Computed values

Pd$_{2}$SrSi$_{2}$ (space group P4/nmm) by r²SCAN -> density ρ 6.39 g/cm^3, ΔE vs. competing phases 30 meV/atom, cohesive energy E$_{c}$ 4.60 eV per atom, Fermi-level density of states 0.44 per eV per atom
Zr$_{2}$CN$_{4}$ (space group P$\bar{3}$m1) by r2SCAN+rVV10 -> wavenumber of the lowest optical phonon at the Γ point 149 cm^-1, top of the phonon spectrum at Γ with the LO–TO correction applied 2233 cm^-1
LiBO$_{2}$ (space group P2$_{1}$/c) by r²SCAN -> mean atomic volume 9 Å3/atom; vs experiment: volume = 9.26 Å³/atom (diffraction)
Ge2TeI2 (space group P-3m1) by r2SCAN+rVV10 -> density ρ 5.50 g/cm^3, cohesive energy E$_{c}$ 2.88 eV per atom
AgNa$_{3}$Cl$_{4}$ (space group Pm$\bar{3}$m) by r²SCAN -> mean atomic volume 22 Å3/atom
PdSe (space group P42/m) by r²SCAN -> magnetization M 0.0 μ_B/atom
Cr$_{3}$GeC (space group Cmcm) by r²SCAN -> E$_{form}$ 0.0 eV per atom
InLi$_{3}$ (space group P4/mmm) by r²SCAN -> density ρ 3.02 g/cm^3, ΔE vs. competing phases 41 meV/atom, cohesive energy E$_{c}$ 2.03 eV per atom, Fermi-level density of states 0.32 per eV per atom
SrBa$_{2}$I$_{6}$ (space group Immm) by r2SCAN, of the electrons alone -> birefringence Δn 0.001, real part of the refractive index 1.903
TlRh$_{4}$Mg$_{2}$Ge (space group P4/mmm) by r²SCAN -> resistivity ρ at 300 K 6 μΩ-cm
NaRbI$_{2}$ (space group R$\bar{3}$m) by DD-RSH-CAM with spin-orbit coupling -> calculated band gap E$_{g}$ 6.0 eV
CaRbBr$_{3}$ (space group Pnma) by r2SCAN+rVV10 -> ε(0) 6